As2 Ba1 Co8 Ge3 Mn3 (space group P4/nmm, tetragonal) by r2SCAN => bulk modulus 109 GPa
Al5 Cu2 Ni2 Pt1 (space group R-3m, rhombohedral) by r2SCAN => formation energy -0.6 eV/atom
Y2Pd (space group Fd-3m), no spin by r2SCAN => formation energy -0.6 eV/atom
Cd2 Ge1 N4 Sn1 (space group I-42m, tetragonal) by r²SCAN+rVV10 => net magnetic moment 0.0 μB/atom
C3 Sn2 Ti4 (space group R-3m, rhombohedral) by r2SCAN => formation energy -0.8 eV/atom
Ga2 Ru3 Sb5 (space group I4/mmm, tetragonal) by r²SCAN+rVV10 => volume 20 Å³/atom
BaSr2SiO5 (space group I4/mcm) by an estimate of Ce³⁺'s light (r²SCAN+U ΔSCF and a learned potential's force constants, scaled to measurement) => estimated energy of Ce³⁺'s 5d-4f emission 2.43 eV
Ho1 Li2 Te4 Y1 (space group P3m1, trigonal) by r²SCAN+rVV10 => formation energy -1.5 eV/atom
Al2 O6 W1 (110) surface (space group P42/mnm, tetragonal) by r²SCAN+U => ionization energy 7.8 eV
Cl31 Dy15 I16 Mg2 (space group P1, triclinic) by optB86b-vdW => formation energy -2.0 eV/atom
N6 W2 Zr3 (space group R-3m, rhombohedral) by r2SCAN => net magnetic moment 0.0 μB/atom
Cu1 Ho1 O2 (space group R-3m, rhombohedral) by r2SCAN => shear modulus 37 GPa, Young's modulus 102 GPa
As2 Cs24 Sn7 Te23 (space group P1, triclinic) by HSEsol => theoretical band gap with spin-orbit coupling 0.65 eV
iridarsenite (iridium diarsenide), (100) facet by r2SCAN => ionization energy 5.3 eV
Ge5 Pt3 Sm2 (021) surface (space group Ibam, orthorhombic) by r2SCAN => surface energy 1.0 J/m2
Al3 Ga1 N4 (10-1) surface (space group Cm, monoclinic) by r2SCAN => surface energy 2.3 J/m2
Mn2As (dimanganese arsenide) (space group Pnma, orthorhombic) by r2SCAN => theoretical band gap 0.0 eV
Ca9 Li3 Mg34 Nd3 Zn9 (space group R3m, rhombohedral) by r2SCAN => volume 24 Å³/atom
Br6 Cs1 In3 (001) surface (space group Pnnm, orthorhombic) by r²SCAN+rVV10 (remark: perhaps lowered by a distortion) => surface energy 0.2 J/m2
Bi1 O56 P7 Pb21 V6 (space group R3, rhombohedral) by r²SCAN+rVV10 (remark: with spin-orbit coupling) => energy above competing phases 37 meV/atom
Bi2 Sb1 Se3 (space group P-3m1, trigonal) by r²SCAN+rVV10 => shear modulus 20 GPa, Young's modulus 51 GPa
Be3 Se2 Te1 (space group I-4m2, tetragonal), Li substituting for Be by r²SCAN+rVV10, against HSE06's band edges => dopant acceptor level above the valence-band top 0.79 eV, defect's deepest level, from the nearer band edge 0.79 eV
Mo8 N16 Sc3 (space group P63/mmc, hexagonal) by r2SCAN => volume 10 Å³/atom
CrPt2 (space group I4/mmm) by r2SCAN => volume 15 Å³/atom